- InGaSeTe, sheet, two layers, parallel, Se over a hollow: PBE+D3(BJ) cell parameter a 4.043 Å, average nearest-neighbor distance 2.639 Å, out-of-plane distance between the outermost atoms 13.62 Å, center-to-center interlayer distance 8.378 Å
- CdBr2, sheet: r2SCAN+D3(BJ) cell parameter a 3.986 Å, average nearest-neighbor distance 2.787 Å, out-of-plane distance between the outermost atoms 3.143 Å
- TaNbN2 (Pmm2): DFT (r2SCAN) cell parameter a 2.883 Å, unit-cell parameter b 2.947 Å, lattice parameter c 5.104 Å, ρ 11.56 g cm⁻³, average nearest-neighbor distance 2.220 Å, average distance from N to its 6 nearest neighbors 2.230 Å
- LiAsSe2 (Cm, #8): DFT (PBEsol) cell parameter a 5.443 Å, unit-cell parameter b 5.363 Å, lattice parameter c 5.647 Å, ρ 4.840 g cm⁻³, average nearest-neighbor distance 2.469 Å, angle β between the conventional lattice vectors a and c 93.22 deg
- TiTaN (Cmmm, #65): DFT (PBE) cell parameter a 7.009 Å, unit-cell parameter b 7.248 Å, lattice parameter c 3.073 Å, ρ 10.33 g cm⁻³, average nearest-neighbor distance 2.083 Å, average distance from N to its 6 nearest neighbors 2.117 Å
- In2GaAlAs4 (Pmm2, #25): DFT (PBE) cell parameter a 4.211 Å, unit-cell parameter b 8.422 Å, lattice parameter c 5.970 Å, ρ 4.910 g cm⁻³, average nearest-neighbor distance 2.545 Å, average distance from As to its 4 nearest neighbors 2.583 Å
- cubic caesium lead bromide (Pm-3m, #221): DFT (r2SCAN) cell parameter a 5.944 Å, ρ 4.586 g cm⁻³, average nearest-neighbor distance 3.218 Å, average distance from Pb to its 6 nearest neighbors 2.972 Å [measured: a = 5.87 Å (diffraction); CsPbBr3 (orthorhombic, Pnma): density = 4.87 g/cm³ (300 K)]
- AlCNi3 (Pm-3m, #221): DFT (PBEsol) cell parameter a 3.730 Å, ρ 6.884 g cm⁻³, average nearest-neighbor distance 2.019 Å, average distance from Al to its 12 nearest neighbors 2.637 Å
- BiSbSeTe2, 2D form, two monolayers in the same orientation, tellurium above selenium: PBE+D3(BJ) cell parameter a 4.220 Å, average nearest-neighbor distance 3.008 Å, out-of-plane distance between the outermost atoms 17.05 Å, center-to-center interlayer distance 9.895 Å
- GeBiSbTe4, 2D form, double layer, interlayer rotation 180°, Te at the Ge top site: rev-vdW-DF2 cell parameter a 4.280 Å, average nearest-neighbor distance 3.004 Å, out-of-plane distance between the outermost atoms 25.41 Å, center-to-center interlayer distance 14.20 Å
- CoPdSbAs (Pmm2): DFT (r2SCAN) cell parameter a 3.771 Å, unit-cell parameter b 5.366 Å, lattice parameter c 6.722 Å, ρ 8.841 g cm⁻³, average nearest-neighbor distance 2.493 Å, average distance from Sb to its 6 nearest neighbors 2.621 Å
- Ru2Pt2GeSi3 (Pm, #6): DFT (PBE) cell parameter a 5.712 Å, unit-cell parameter b 3.209 Å, lattice parameter c 6.441 Å, ρ 10.54 g cm⁻³, average nearest-neighbor distance 2.440 Å, angle β between the conventional lattice vectors a and c 90.21 deg